{"compound": "W2MoSi6", "space_group": "C222, No. 21", "system": "(0 0 1) surface, 6.6 Å thick film", "method": "GGA-PBE", "work function [eV]": 4.29}
{"compound": "KNiS2", "space_group": "C2/c", "system": "(001) surface, 10.2 Å film", "method": "GGA-PBEsol", "work function [eV]": 4.84}
{"compound": "ordered Zr0.5Ti0.5Si", "space_group": "Pmn2_1, No. 31", "system": "(1 0 0) surface, 5.6 Å thick film", "method": "GGA-PBEsol", "work function [eV]": 3.96}
{"compound": "HfZrCO", "space_group": "R3m, No. 160", "system": "(11-20) surface, 6.5 Å thick film", "method": "r²SCAN", "work function [eV]": 3.23}
{"compound": "Mn2As", "space_group": "P4/nmm", "system": "(100) surface, 8.9 Å film", "method": "WC", "work function [eV]": 3.79}
{"compound": "YCu", "space_group": "Pm-3m", "system": "(110) surface, 9.7 Å film", "method": "r²SCAN", "work function [eV]": 3.23}
{"compound": "SrCu2Sb2", "space_group": "P4/nmm, No. 129", "system": "(1 0 0) surface, 4.5 Å thick film", "method": "GGA-PBEsol", "work function [eV]": 3.90}
{"compound": "AgCuS2", "space_group": "P2_1/c, No. 14", "system": "(0 1 0) surface, 4.8 Å thick film", "method": "GGA-PBE", "work function [eV]": 5.79}
{"compound": "FeB2", "space_group": "Pnma, No. 62", "system": "(1 0 0) surface, 7.2 Å thick film", "method": "r²SCAN", "work function [eV]": 5.21}
{"compound": "Bi3SbTe6", "system": "neutral missing Bi atom (V_Bi) (site 1 of 3) in a sheet, 20-atom supercell", "method": "HSE", "remark": "doubtful: the run may have ended in a false, metastable or unconverged electronic or spin state", "work function [eV]": 5.38}
{"compound": "4H-NbSe2", "space_group": "P-6m2, No. 187", "system": "freestanding sheet, 2-layer-thick film", "method": "GGA-PBEsol", "work function [eV]": 5.63, "lab value": "NbSe2 (P63/mmc): work function 5.9 eV"}
{"compound": "orthorhombic OsB2", "space_group": "Pmmn", "system": "(100) surface, 5.7 Å film", "method": "GGA-PBEsol", "work function [eV]": 5.24}
{"compound": "hexagonal Na3Bi", "space_group": "P6_3/mmc, No. 194", "system": "(0001) surface, 11.2 Å thick film", "method": "HSE", "remark": "doubtful: the k-mesh, or the interpolation on it, may be too coarse", "work function [eV]": 3.93}
{"compound": "ReSTe", "space_group": "R3m", "system": "sheet, 1 layer", "method": "GGA-PBEsol", "remark": "doubtful", "work function [eV]": 4.72}
{"compound": "TiNbO4", "space_group": "I-4m2, No. 119", "system": "(1 0 0) surface, 5.9 Å thick film", "method": "GGA-PBEsol", "work function [eV]": 3.55}
{"compound": "α-Zr", "space_group": "P63/mmc", "system": "(0001) surface, 15.5 Å film", "method": "r²SCAN", "work function [eV]": 4.27, "lab value": "Zr (P63/mmc): work function 4.05 eV (photoelectric measurement)"}
{"compound": "ordered NiGe0.5Si0.5", "space_group": "P2_1, No. 4", "system": "(0 0 1) surface, 13.8 Å thick film", "method": "GGA-PBEsol", "work function [eV]": 4.59}
{"compound": "ThCr2Si2-type ScCo2Si2", "system": "(1 0 0) surface, 3.7 Å thick film", "method": "GGA-PBEsol", "work function [eV]": 4.52}
{"compound": "InTe", "system": "Cd on the In site (Cd_In) in a sheet, 1 of 18 replaced", "method": "GGA-PBE", "remark": "doubtful", "work function [eV]": 4.94}
{"compound": "NaFeAs", "space_group": "P4/nmm, No. 129", "system": "(1 0 0) surface, 7.9 Å thick film", "method": "GGA-PBE", "work function [eV]": 3.22, "lab value": "NaFeAs (P4/nmm): work function 2.45 eV (on the (001) face, by laser photoemission, on a cleaved crystal)"}
{"compound": "rocksalt HfC", "system": "(0 0 1) surface, 7.0 Å thick film", "method": "GGA-PBE", "work function [eV]": 3.81, "lab value": "HfC (Fm-3m): work function 4.63 eV"}
{"compound": "ordered W0.25Mo0.75", "space_group": "R-3m, No. 166", "system": "(0001) surface, 5.5 Å thick film", "method": "GGA-PBE", "work function [eV]": 4.05}
{"compound": "hcp Pb", "system": "(0001) surface, 8.7 Å thick film", "method": "GGA-PBEsol", "work function [eV]": 4.16, "lab value": "Pb (Fm-3m): work function 4 eV (photoelectric)"}
{"compound": "Mn2Co", "space_group": "Fmmm, No. 69", "system": "(0 0 1) surface, 18.0 Å thick film", "method": "GGA-PBEsol", "work function [eV]": 5.00}